First-principles data

| compound | symmetry | system | method | remark | result | experiment |
|---|---|---|---|---|---|---|
| La2CuGa | Pmm2 | - | PET-OMat-S (machine-learned potential) | - | bulk modulus K 42 GPa | - |
| TiNBr (titanium nitride bromide) | R3̄m, rhombohedral | - | DFT-LDA | - | volume per atom 15.4 Å³ per atom | TiNBr (Pmmn): volume 18.26 Å³/atom (diffraction) |
| Hf₂Te | I4/mmm, tetragonal | - | hybrid DFT (HSE06) | - | volume per atom 21.8 Å³ per atom | - |
| MnCuPtAu | Pmmm, orthorhombic | - | PET-OMat-S (machine-learned potential) | - | Debye temperature (elastic) 274.9 K | - |
| PbGeSi₄ | P3m1, trigonal | - | DFT-LDA | - | electronic DOS in a window of about ±0.2 eV centered on the Fermi energy 0.123 states/eV per atom | - |
| InGaSe2 | P3m1 | +1.5% shear strain between [11-20] and [0001] | HSE06+D3 | without LO-TO splitting | highest phonon wavenumber at q = 0 (without LO–TO splitting) 272 cm⁻¹ | - |
| HfTi₂NbN₄ | P3m1, trigonal | - | mBEEF | - | E_f -1.58 eV atom⁻¹ | - |
| Ga₂AlN₃ | I4̄m2, tetragonal | -0.75% biaxial strain in the (110) plane | DD-RSH-CAM | - | calculated E_gap 4.36 eV | Ga2AlN3 (alloy, P63mc): band gap 4.09 eV (film, photoluminescence peak) |